First-principles data

At the PBE level, TiSi4C5 [R3m, rhombohedral] (ε_biax = +2% in the (0001) plane, all other strains zero) shows a computed band gap of 1.10 eV.
At the PET-MAD-S 1.6+D3(BJ) (machine-learned potential) level, AlBNSb [P-6m2, hexagonal] shows a lowest optical phonon at the zone centre (negative if imaginary) of -143.2 cm⁻¹.
According to HSE06, ceria (CeO2) (ε_biax = +0.5% in the (001) plane) has a computed smallest direct gap of 3.703 eV. In experiments on unstrained CeO2 (cubic fluorite, Fm-3m), the smallest direct gap is 3.27 eV (powder, UV-vis absorption).
At the PBEsol level, argutite (GeO2) (uniaxial strain ∥ [100]: +2%) shows a computed smallest direct gap of 1.557 eV. Measurements on unstrained GeO2 (rutile, P42/mnm) find a band gap of 4.6 eV (single crystal, spectroscopic ellipsometry).